Calculated properties

G0W0@PBE run on tetragonal BiOI (space group P4/nmm), on the r2SCAN+rVV10 structure finished: computed band gap = 2.59 eV; vs experimental value: band gap = 1.8 eV
r²SCAN+U, harmonic run on barium manganite (BaMnO3) (space group P6_3mc) (remark: without LO-TO splitting) finished: highest zone-center phonon = 667 cm⁻¹; vs experimental value: highest zone-centre phonon = 660 cm⁻¹ (single crystal, 295 K, Raman)
GGA-PBE run on PtHg2 (space group P4/mmm) finished: volume = 23.1 Å³ per atom; vs experimental value: volume = 21.33 Å³/atom (diffraction)
optB86b-vdW run on CrF2 (space group P21/c) finished: volume = 13.2 Å³ per atom; vs experimental value: volume = 12.96 Å³/atom (diffraction)